{"compound": "Al4CdY", "space_group": "No. 71", "method": "rVV10", "density of states within about 0.2 eV of the Fermi level [states/eV per atom]": 0.328}
{"compound": "Sc3Ru2Au", "space_group": "Cmmm", "method": "r²SCAN", "density of states within about 0.2 eV of the Fermi level [states/eV per atom]": 0.275, "Drude plasma energy (mean over directions) [eV]": 4.146, "resistivity times mean free path, ρλ (mean over directions) [10⁻¹⁶ Ω m²]": 19.99}
{"compound": "rock-salt HfN", "method": "r²SCAN+SOC", "density of states within about 0.2 eV of the Fermi level [states/eV per atom]": 0.290, "mean Fermi velocity [10⁵ m/s]": 11.05, "Drude plasma energy (mean over directions) [eV]": 9.203, "resistivity times mean free path, ρλ (mean over directions) [10⁻¹⁶ Ω m²]": 6.769, "expt.": "HfN (Fm-3m): plasma energy = 7.3 eV (film, 295 K, Drude-Lorentz fit to published optical spectra)"}
{"compound": "AgAl5Ga2", "space_group": "No. 69", "method": "LDA", "density of states within about 0.2 eV of the Fermi level [states/eV per atom]": 0.327}
{"compound": "ZrCu2Sn", "space_group": "Fm-3m", "method": "HSE12", "density of states within about 0.2 eV of the Fermi level [states/eV per atom]": 0.319, "mean Fermi velocity [10⁵ m/s]": 6.099, "shear modulus (Hill average) [GPa]": 37.78, "Young's modulus (Hill average) [GPa]": 103.0, "elastic constant C11 [GPa]": 159.2, "elastic constant C12 [GPa]": 108.8}
{"compound": "Se6Sn2Zr", "space_group": "No. 12", "system": "with the lattice vectors of ZrSn2S6", "method": "LDA", "density of states within about 0.2 eV of the Fermi level [states/eV per atom]": 0.193}
{"compound": "CuHf2P3", "space_group": "No. 115", "method": "OFR2", "density of states within about 0.2 eV of the Fermi level [states/eV per atom]": 0.326}
{"compound": "HfYZn2", "space_group": "No. 123", "method": "HSE06", "density of states within about 0.2 eV of the Fermi level [states/eV per atom]": 0.473, "mean Fermi velocity [10⁵ m/s]": 3.448}
{"compound": "Co2Ni3Ag", "space_group": "P4/mmm", "system": "-1.5% biaxial strain in the (001) plane", "method": "MGGAC", "density of states within about 0.2 eV of the Fermi level [states/eV per atom]": 0.838, "spin polarisation near the Fermi level [%]": -68.22, "largest spin moment on one atom [μB]": 2.022}
{"compound": "ordered Zr0.25Hf0.75N", "space_group": "No. 139", "system": "with the lattice vectors of ZrTi3N4", "method": "LDA", "density of states within about 0.2 eV of the Fermi level [states/eV per atom]": 0.260}
{"compound": "Ru2NiAl3", "space_group": "Cmmm", "system": "on the lattice of Ru2PtAl3", "method": "PBEsol", "density of states within about 0.2 eV of the Fermi level [states/eV per atom]": 0.292, "Drude plasma energy (mean over directions) [eV]": 4.665, "resistivity times mean free path, ρλ (mean over directions) [10⁻¹⁶ Ω m²]": 15.65}
{"compound": "CuPdW", "space_group": "No. 63", "method": "PBEsol", "density of states within about 0.2 eV of the Fermi level [states/eV per atom]": 0.622, "shear modulus (Hill average) [GPa]": 79.36, "Young's modulus (Hill average) [GPa]": 214.7, "Poisson's ratio (Hill average)": 0.353, "longitudinal speed of sound in a polycrystal [km/s]": 4.949, "transverse speed of sound in a polycrystal [km/s]": 2.360}
{"compound": "F6InPt", "space_group": "No. 12", "method": "r²SCAN+rVV10", "remark": "doubtful: the average over energy may be far from the value at the Fermi level itself, and can even change the other way", "density of states within about 0.2 eV of the Fermi level [states/eV per atom]": 0.626}
{"compound": "HfN4ScTi2", "space_group": "No. 10", "method": "MS2", "density of states within about 0.2 eV of the Fermi level [states/eV per atom]": 0.349}
{"compound": "TiTe2S", "space_group": "P21/m", "method": "vdW-DF-cx", "density of states within about 0.2 eV of the Fermi level [states/eV per atom]": 0.270}
{"compound": "Cu2TaZn3", "space_group": "No. 123", "method": "r²SCAN", "density of states within about 0.2 eV of the Fermi level [states/eV per atom]": 0.351, "Drude plasma energy (mean over directions) [eV]": 6.266, "Drude plasma energy (in the basal plane) [eV]": 6.790, "Drude plasma energy (along c) [eV]": 5.056, "resistivity times mean free path, ρλ (mean over directions) [10⁻¹⁶ Ω m²]": 10.11, "resistivity times mean free path, ρλ (in the basal plane) [10⁻¹⁶ Ω m²]": 8.831}
{"compound": "LiPd2Sn", "space_group": "No. 225", "method": "HSE06", "density of states within about 0.2 eV of the Fermi level [states/eV per atom]": 0.318, "mean Fermi velocity [10⁵ m/s]": 10.83}
{"compound": "CaCuNP", "space_group": "No. 129", "method": "vdW-DF-cx", "density of states within about 0.2 eV of the Fermi level [states/eV per atom]": 0.188}
{"compound": "2H-S2V", "method": "r²SCAN+D3(BJ)", "density of states within about 0.2 eV of the Fermi level [states/eV per atom]": 0.165, "spin polarisation near the Fermi level [%]": -54.95, "largest spin moment on one atom [μB]": 0.952}
{"compound": "Hf2NZn", "space_group": "No. 194", "method": "SOGGA", "density of states within about 0.2 eV of the Fermi level [states/eV per atom]": 0.385}
{"compound": "AuGeIn2Sr", "space_group": "No. 107", "system": "[110] axis strained by +1%, remaining dimensions unchanged", "method": "r²SCAN", "density of states within about 0.2 eV of the Fermi level [states/eV per atom]": 0.237, "energy relative to the unstrained cell [meV/atom]": 0.721, "uniaxial stress, positive in tension [GPa]": 0.933}
{"compound": "ZrIr5P", "space_group": "P4/mmm", "method": "HSE06", "density of states within about 0.2 eV of the Fermi level [states/eV per atom]": 0.323, "shear modulus (Hill average) [GPa]": 154.3, "Young's modulus (Hill average) [GPa]": 396.0, "elastic constant C11 [GPa]": 480.5, "elastic constant C12 [GPa]": 236.4, "elastic constant C13 [GPa]": 192.6}
{"compound": "RuTa3W4", "space_group": "No. 25", "method": "r²SCAN", "density of states within about 0.2 eV of the Fermi level [states/eV per atom]": 0.677}
{"compound": "Ga2ScZr3", "space_group": "No. 115", "method": "HSE06", "density of states within about 0.2 eV of the Fermi level [states/eV per atom]": 0.550}
{"compound": "CaScRh2", "space_group": "P4/mmm", "method": "OFR2", "remark": "doubtful", "density of states within about 0.2 eV of the Fermi level [states/eV per atom]": 0.406, "mean Fermi velocity [10⁵ m/s]": 6.295}
{"compound": "TiAgAl2", "space_group": "Fm-3m", "method": "PBEsol+SOC", "density of states within about 0.2 eV of the Fermi level [states/eV per atom]": 0.875}
{"compound": "C4Si3W", "space_group": "No. 38", "method": "HSE06", "density of states within about 0.2 eV of the Fermi level [states/eV per atom]": 0.132}
{"compound": "L12 AgCu3", "space_group": "No. 221", "system": "with the lattice vectors of PdCu3", "method": "mBEEF", "density of states within about 0.2 eV of the Fermi level [states/eV per atom]": 0.315}
{"compound": "Hg3MgNiRh", "space_group": "No. 12", "method": "HSE06", "density of states within about 0.2 eV of the Fermi level [states/eV per atom]": 0.342}
{"compound": "TeZr", "space_group": "No. 187", "method": "GAM", "density of states within about 0.2 eV of the Fermi level [states/eV per atom]": 0.148}
{"compound": "Al5Ge3", "space_group": "No. 65", "method": "LDA", "remark": "doubtful", "density of states within about 0.2 eV of the Fermi level [states/eV per atom]": 0.405}
{"compound": "Cd3SSe3Sn", "space_group": "No. 160", "system": "with the lattice vectors of SnGe3SSe3", "method": "PBEsol", "density of states within about 0.2 eV of the Fermi level [states/eV per atom]": 0.133}